Calculated properties

When CoPt (Pmma, #51) is calculated with DFT-PBEsol (remark: not the ground state), the density of states within about 0.4 eV of the Fermi level is 1.454 states/eV per atom, the shear modulus (Hill average) is 82.68 GPa, the Young's modulus (Hill average) is 223.2 GPa, the highest zone-centre vibration of the computed cell is 238.8 cm⁻¹, the largest spin moment on one atom is 1.870 μB and the Poisson's ratio (Hill average) is 0.350. Experiment gives CoPt (P4/mmm) an ordered moment of 1.7 μB (powder, for Co, neutron diffraction). Experiment gives CoPt (phase not stated) a Young's modulus of 196.13 GPa (tempered after quenching, partly ordered).
When Cd<sub>6</sub>S<sub>2</sub>SeTe<sub>3</sub> (C2, #5) is calculated with DFT (LDA), the density of states within about 0.4 eV of the Fermi level is 0.224 states/eV per atom.
We ran r²SCAN+SOC on Al<sub>2</sub>Ga<sub>4</sub>N<sub>4</sub>PSb (Cm, #8) and found that its density of states within about 0.4 eV of the Fermi level is 0.072 states/eV per atom.
When FeCoTe2 (P-3m1) is calculated with DFT-r2SCAN, the density of states within about 0.4 eV of the Fermi level is 0.904 states/eV per atom, the highest zone-centre vibration of the computed cell is 225.4 cm⁻¹ and the energy of mixing from CoTe and FeTe in the P63/mmc structure is 138.4 meV/atom.
We ran DFT-HSE06 on Al<sub>8</sub>CuPt<sub>3</sub> (Pm-3m, #221) and found that its density of states within about 0.4 eV of the Fermi level is 0.334 states/eV per atom.
When CuSiS3 (Pmma) is calculated with DFT (LDA), the density of states within about 0.4 eV of the Fermi level is 0.397 states/eV per atom.
We ran DFT (LDA) on Pt2PdAl (P4/mbm) and found that its density of states within about 0.4 eV of the Fermi level is 0.617 states/eV per atom.
We ran TPSS on BiGaIn<sub>5</sub>P<sub>5</sub> (Pmm2, #25) and found that its density of states within about 0.4 eV of the Fermi level is 0.074 states/eV per atom.
When iron mononitride (I4/mmm, #139) is calculated with DFT-PBEsol, the density of states within about 0.4 eV of the Fermi level is 1.146 states/eV per atom and the largest spin moment on one atom is 1.989 μB.
We ran DFT-HSE06 on GeNi<sub>8</sub>SnY<sub>2</sub> (Immm, #71) and found that its density of states within about 0.4 eV of the Fermi level is 0.465 states/eV per atom and its highest zone-centre vibration of the computed cell is 316.5 cm⁻¹.
When zinc-blende indium bismuthide is calculated with optPBE-vdW, the density of states within about 0.4 eV of the Fermi level is 0.171 states/eV per atom.
When In2Ga4AsP3Bi2 (C2) is calculated with r²SCAN+rVV10, the density of states within about 0.4 eV of the Fermi level is 0.075 states/eV per atom.